[AM05] B2 ZrRu: volume = 16.8 Å³/atom; vs measured: volume 17.16 Å³/atom (diffraction)
[DFT (PBE)] MoNb2N3 [P-6m2]: formation energy = -0.87 eV/atom
[WC] MoSi2-type TaNi2: density of states within about 0.2 eV of the Fermi level = 0.438 states/eV per atom, mean Fermi velocity = 4.203 10⁵ m/s
[DFT (PBEsol)] hexagonal-diamond Ge [P63/mmc], at 3 GPa: elastic constant C44 = 39.38 GPa, Poisson's ratio (Hill average) = 0.251, longitudinal speed of sound in a polycrystal = 5.161 km/s, transverse speed of sound in a polycrystal = 2.976 km/s, elastic Debye temperature = 351.8 K; vs measured: Ge (Fd-3m) at ambient pressure: Poisson's ratio 0.28, longitudinal speed of sound 5400 m/s, transverse speed of sound 3.1 km/s (293 K); Ge (phase not stated) at ambient pressure: Debye temperature 374 K (low temperature limit)
[DFT (PBEsol)] TaW2 [Fmmm] (remark: without LO-TO splitting): highest zone-center phonon frequency = 195 cm-1
[DFT (PBEsol)] wurtzite ZnSe [P6_3mc], under 0.5 GPa: hole mass (harmonic mean over directions) = 0.260 m_e; vs measured: ZnSe (phase not stated) at ambient pressure: hole mass 0.6 m_e (300 K, zincblende and wurtzite not distinguished)
[PET-MAD-S 1.6 (machine-learned potential)] In2AlP2Sb [I-4m2]: shear modulus (Hill average) = 28.71 GPa, Young's modulus (Hill average) = 74.50 GPa, elastic constant C11 = 104.7 GPa, elastic constant C12 = 32.15 GPa, elastic constant C13 = 47.56 GPa, elastic constant C33 = 87.85 GPa
[WC] wurtzite BP: hole mass (harmonic mean over directions) = 0.365 m_e
[r2SCAN meta-GGA] ordered Zr0.5Ti0.5Si2 [F222]: density of states within about 0.2 eV of the Fermi level = 0.329 states/eV per atom, Drude plasma energy (mean over directions) = 5.420 eV, resistivity times mean free path, ρλ (mean over directions) = 12.42 10⁻¹⁶ Ω m²
[GFN1-xTB (tight binding)] β-SiC, (001) plane strained biaxially by +1%, remaining dimensions unchanged: hole mass (harmonic mean over directions) = 0.722 m_e, energy relative to the unstrained cell = 3.261 meV/atom, mean in-plane stress, positive in tension = 4.533 GPa; vs measured: unstrained SiC (3C, F-43m): hole mass 0.45 m_e
[r2SCAN meta-GGA] NiRu [R-3m], using the NiCu cell parameters: net magnetic moment = 0.00 μB/atom
[DFT (PBE)] B19 WIr, biaxial ε_∥ = +1.5%, (001) plane: volume = 15.5 Å³/atom; vs measured: unstrained WIr (Pmma): volume 14.78 Å³/atom (diffraction)